Calculated properties

When anatase TiO₂ (uniaxial strain ∥ [100]: +1.5%) is calculated with DFT (r2SCAN), the static dielectric constant ε_0 is 55. In experiments on unstrained TiO2 (anatase, I41/amd), the static permittivity is 31 (average over directions).
When PtNaPS₄ in #140 (pressure: 1.5 GPa) is calculated with DFT (r2SCAN), the static dielectric constant ε_0 is 7.
We ran DFT-PBEsol on Na₄Rb₃CsSe₂Te₂ in #107 and found that its static dielectric constant ε_0 is 9.
We ran DFT (r2SCAN) on SnTiHfO₆ in #149 (pressure: 1.5 GPa) and found that its static dielectric constant ε_0 is 30.
When Rb₂SeO₂F₄ in #139 is calculated with r²SCAN+D3(BJ), the static dielectric constant ε_0 is 5.
When Zn₃BeO₄ in #121 is calculated with r²SCAN+D3(BJ), the static dielectric constant ε_0 is 9.
When Al2S2Se in I41md is calculated with DFT-PBEsol, the static dielectric constant ε_0 is 7.
We ran DFT-PBEsol on Zn₄BeSe₅ in #82 and found that its static dielectric constant ε_0 is 10.
When Ba2SrPbTe3S in Pm is calculated with DFT (r2SCAN), the static dielectric constant ε_0 is 16.
We ran DFT-PBEsol on K3NaO2 in P-4m2 and found that its static dielectric constant ε_0 is 14.
When CuPbAsO4 in P-1 (-1.5% biaxial strain in the (001) plane) is calculated with DFT (r2SCAN), the static dielectric constant ε_0 is 12.
When K2MgGeSe4 in I-42m (+2.4% biaxial strain in the (110) plane) is calculated with DFT-PBEsol, the static dielectric constant ε_0 is 9.
We ran DFT-PBEsol on Zn₃CdS₂Se₂ in #38 (lattice fixed to that of MgZn₃S₂Se₂) (remark: doubtful) and found that its static dielectric constant ε_0 is 10.
We ran DFT (r2SCAN) on KFr₂H₃ in #139 and found that its static dielectric constant ε_0 is 17.
We ran DFT-PBEsol on Na₂SbO₃F in #107 and found that its static dielectric constant ε_0 is 34.
We ran DFT-PBEsol on MgCa₃PSbI₂ in #6 (remark: doubtful) and found that its static dielectric constant ε_0 is 13.
We ran DFT-PBEsol on ZnBeSe₂ in #33 (pressure: 6 GPa) and found that its static dielectric constant ε_0 is 9.
When IrLiS₂ in #164 is calculated with DFT (r2SCAN), the static dielectric constant ε_0 is 15.
We ran DFT-PBEsol on As₂O₃ in #159 (pressure: 2.5 GPa) and found that its static dielectric constant ε_0 is 13. Measurements on As2O3 (senarmontite type, Fd-3m) at ambient pressure find a static permittivity of 3.3.
We ran DFT (r2SCAN) on Mg4SeTe3 in I-42m (-1.6% biaxial strain in the (001) plane) and found that its static dielectric constant ε_0 is 7.
We ran DFT (r2SCAN) on B1 AlN (ε_biax = -3.6% in the (001) plane, all other strains zero) and found that its static dielectric constant ε_0 is 15. Experiment gives unstrained AlN (wurtzite, P63mc) a static permittivity of 9.14 (quoted from earlier experiment).
We ran DFT-PBEsol on Cd₂CaRb₂O₄ in #12 and found that its static dielectric constant ε_0 is 10.
When Sc₂CsRbS₄ in #187 is calculated with DFT-PBEsol, the static dielectric constant ε_0 is 15.
We ran DFT-PBEsol on Ca₅P₈ in #12 (remark: doubtful) and found that its static dielectric constant ε_0 is 17.
We ran DFT-PBEsol on Cs3KRb2Au3I3 in Cm and found that its static dielectric constant ε_0 is 6.
We ran DFT (r2SCAN) on HfRbCsCl₆ in #216 and found that its static dielectric constant ε_0 is 7.
We ran DFT (r2SCAN) on CdRbClBr₂ in #11 (under biaxial strain of -0.75% in the (001) plane) and found that its static dielectric constant ε_0 is 8.
We ran r²SCAN+D3(BJ) on GaAl₂Ag₃O₆ in #12 and found that its static dielectric constant ε_0 is 10.
We ran DFT (r2SCAN) on pyrochlore Sn₂Lu₂O₇ and found that its static dielectric constant ε_0 is 21.
We ran DFT (r2SCAN) on Sc₂MgGeN₄ in #121 and found that its static dielectric constant ε_0 is 11.
We ran DFT-PBEsol on BeAl2Te3Se in P1 (+3% uniaxial strain along [100]) and found that its static dielectric constant ε_0 is 10.
We ran r²SCAN+D3(BJ)-ATM on YKS₂ in #166 and found that its static dielectric constant ε_0 is 11.